Computed values

At the PET-OMat-S (machine-learned potential) level, RhIrLa (Imma, No. 74) shows an E_form of -0.70 eV per atom. According to DFT-HSE06, ZnAuCuGeTe4 (I-4, No. 82) (remark: doubtful) has a theoretical E_gap of 0.43 eV. According to r2SCAN-L, Al5Ni2IrRu2 (P4mm, No. 99) (+1.5% [100] uniaxial strain) has a DOS within ~0.2 eV of E_F of 0.414 states/eV per atom. According to DFT-PBEsol, Mg2Si (Fm-3m) (+1% biaxial strain in the (110) plane) has a total energy per atom referenced to zero strain of 1.697 meV per atom and an average in-plane stress (tensile positive) of 1.271 GPa. According to DFT-PBEsol, Al5Mn (P-62m, No. 189) (+0.5% (0001) biaxial strain) has a total energy per atom referenced to zero strain of 0.617 meV per atom and an average in-plane stress (tensile positive) of 1.373 GPa. At the HSE06+D3(BJ) level, TiS3 (Cmcm, No. 63) shows a theoretical E_gap of 0.93 eV. Experimentally, TiS3 (P21/m) has a band gap of 0.9 eV (77 K, photocurrent spectroscopy). At the DFT-PBEsol level, Cu2GaAlO4 (P-3m1) (at 12 GPa) shows a softest optical mode frequency at q = 0 (negative if unstable) of 51.40 cm-1, a Tr(κ_L)/3 at room temperature of 52.56 W m-1 K-1, a 300 K lattice thermal conductivity (LTC) transverse to the c axis of 48.34 W m-1 K-1, a c-axis phonon thermal conductivity κ_ph at room temperature of 61.00 W m-1 K-1 and an orientation-averaged phonon thermal conductivity at room temperature for isotopically pure material of 53.55 W m-1 K-1. At the DFT-PBEsol level, Hf2CS (R3m, No. 160) shows an in-plane ρ_0 × λ (⊥ c) of 68.26 10⁻¹⁶ Ω m², an E − E(P63/mmc) of 21.71 meV per atom, a ν_H of 0.208, a longitudinal acoustic velocity (polycrystalline average) of 5.699 km/s, a polycrystalline transverse sound velocity of 3.459 km/s and a θ_D from elastic constants of 467.1 K. According to SevenNet-0 (machine-learned potential), TaLaSr2O6 (R-3, No. 148) has an atomic volume of 15.6 Å3/atom. At the DFT-HSE06 level, TlCaCsF4 (I4mm, No. 107) shows a softest optical mode frequency at q = 0 (negative if unstable) of -57.73 cm-1. At the OFR2 level, Zn2Mg2STe3 (Pm, No. 6) shows a hole eff. mass (directional harmonic avg.) of 0.361 m_0. At the DFT-HSE06 level, ZnGa2SiAs4 (I-42m) (+2% biaxial strain in the (100) plane, other dimensions held) shows a softest optical mode frequency at q = 0 (negative if unstable) of 83.52 cm-1. At the r2SCAN+D3(BJ) level, AgCsO2 (C2/c, No. 15) (lattice parameters set to RbAgO2 values) (remark: without LO-TO splitting) shows a top zone-centre optical mode of 617 cm-1. According to DFT-HSE06, In2MgBa (Fm-3m, No. 225) (lattice parameters set to CaMgIn2 values) has a theoretical E_gap of 0.00 eV. At the mBEEF level, LaTa2Ge2 (I4/mmm) shows a DOS within ~0.2 eV of E_F of 0.309 states/eV per atom. According to r2SCAN+D3(BJ), HfZr3Se6Te2 (P3m1) has an E_form of -1.43 eV per atom. According to HISS, Ni2LaSi (R-3m, No. 166) (remark: doubtful: the average over energy may be far from the value at the Fermi level itself, and can even change the other way) has a DOS within ~0.2 eV of E_F of 0.428 states/eV per atom. At the r2SCAN+D3(BJ)-ATM level, TlRb2AsO4 (Imm2, No. 44) shows an E_form of -1.66 eV per atom. According to WC, In3P2 (R-3m) (on the lattice of In3As2) has a DOS within ~0.2 eV of E_F of 0.316 states/eV per atom. At the evGW0@r2SCAN level, Al2InAsSb2 (P3m1, No. 156) (lattice parameters set to InGa2AsSb2 values) shows a theoretical lowest direct bandgap of 0.674 eV. At the DFT-PBEsol level, FeAu2Sb (I4/mmm) (remark: not the ground state) shows a D_calc of 13.68 g/cm3, a mean nearest-neighbour distance of 2.815 Å, a lattice constant a of 3.981 Å, a lattice parameter c of 8.758 Å and an average Au-site bond length (12 nearest neighbors) of 2.911 Å. According to DFT-r2SCAN, HgGaAsS (R3m) has a m_e* of 0.04 m_0. At the DFT-r2SCAN level, Al2CuAg (R3m, No. 160) shows a DOS within ~0.2 eV of E_F of 0.341 states/eV per atom, an orientationally averaged unscreened plasma frequency of 7.202 eV, a ħω_p,ab of 7.316 eV, a c-axis Drude plasma frequency of 6.971 eV, a direction-averaged ρλ of 9.887 10⁻¹⁶ Ω m² and an in-plane ρ_0 × λ (⊥ c) of 9.284 10⁻¹⁶ Ω m². At the DFT (LDA) level, GaInSSe (Cm, No. 8) (remark: doubtful: it relaxed to a cell whose proportions differ from the given one's by over 8%) shows a theoretical lowest direct bandgap of 1.156 eV.